compound  space group  theory  result  measured
spinel CdYb₂S₄  -  optB88-vdW  spin magnetic moment of Yb 0.46 Bohr magnetons  -
NaYbS2  R-3m  rev-vdW-DF2  spin magnetic moment of Yb 0.49 Bohr magnetons  -
xenotime ytterbium phosphate  -  vdW-DF2  spin magnetic moment of Yb 0.81 Bohr magnetons  -
NaCl-type ytterbium arsenide  -  rev-vdW-DF2  spin magnetic moment of Yb 0.00 Bohr magnetons  ordered moment 0.85 μB (rock salt, for Yb, earlier experiment)
YbKSiS₄  P2₁  r²SCAN+D3  spin magnetic moment of Yb 0.72 Bohr magnetons  -
Yb-211 (CuYb₂BaO₅)  -  r²SCAN+D4  spin magnetic moment of Yb 0.93 Bohr magnetons; spin magnetic moment of Cu 0.60 Bohr magnetons  -